Within GGA-PBEsol, Zn3CuPt (space group No. 15) (remark: without LO-TO splitting) is found to have a highest zone-center phonon of 227 cm-1.
Within r²SCAN, a neutral Ir vacancy defect (Vac_Ir) (next to 12 Ir) in Ir7W (space group No. 225) (calculated in a cell of 32 atoms) is found to have a mean outward shift of the defect site's first shell of neighbours of -0.003 Å and a largest shift of a host atom of 0.004 Å.
Within rVV10, an isolated sheet of AuHS (space group No. 39) (N = 3 layers) is found to have an electron affinity of 3.0 eV.
A neutral Be vacancy (10-fold site) in Be17Zr2 (space group R-3m) (38-atom cell) was studied in GGA-PBEsol, where its density of states within about 0.4 eV of the Fermi level equals 0.188 states/eV per atom.
Ni4Mo3Ta3Ru6 (space group No. 42) was studied in HSE (remark: doubtful: it includes the strain energy of another functional's geometry), where its formation energy equals 0.0 eV/atom.
A (110) slab of AuZr3C (space group No. 63) (film 9.7 angstroms in thickness) was studied in HSE, where its calculated band gap equals 0.0 eV.
Sn2Cr (space group No. 70) was studied in GGA-PBEsol (remark: not the ground state), where its volume equals 20 Å³/atom.
ordered In3Se1.5S2.5 (space group No. 160) was studied in r²SCAN+SOC, where its density of states within about 0.4 eV of the Fermi level equals 0.323 states/eV per atom.
Within HSE, the (100) surface of AgCu5 (space group Cmmm) (10.9 Å film) is found to have a density of states within about 0.2 eV of the Fermi level of 0.216 states/eV per atom.
A vanadium-on-Nb substitution in A15 AuNb3 (1 of 24 replaced) was studied in GGA-PBEsol, where its density of states within about 0.4 eV of the Fermi level equals 1.165 states/eV per atom, its spin polarisation near the Fermi level equals 0.78 %, its net spin moment of the cell equals 1.117 μB and its largest spin moment on one atom equals 0.524 μB.
The (100) surface of LiFeN (space group Pmn21) (5.7 Å film) was studied in DFT-LDA, where its magnetic moment equals 0.3 μB/atom.
A (001) slab of pseudobrookite-type TiSc2O5 (film 20.0 angstroms in thickness) was studied in r²SCAN+D3(BJ), where its surface energy equals 1.4 J/m2.
Within HSE, a (010) film of Nb3Mo2Ru (about 14 Å thick ({110} on the underlying cubic axes), with Co for the outermost Ru) is found to have a calculated band gap of 0.0 eV.
A Cr-on-Pt substitution (Cr_Pt) (next to 1 S, 2 Se and 3 Te) in Pt2S2SeTe (space group No. 8) (1 of 12 replaced) was studied in HSE (remark: doubtful: it includes the strain energy of another functional's geometry), where its substitution energy equals -0.1 eV.
Within r²SCAN+SOC, a neutral Hf-on-Pt antisite (site 3 of 4) in Hf2Pt9Bi (space group P4/mmm) (24-atom cell) is found to have a density of states within about 0.4 eV of the Fermi level of 0.471 states/eV per atom.
As measured, TiSrO3 (Pm-3m) has a bulk modulus of 177 GPa (cubic perovskite, resonant ultrasound spectroscopy). tausonite (TiSrO3) was studied in rigid-ion Morse (force field), where its bulk modulus equals 169 GPa.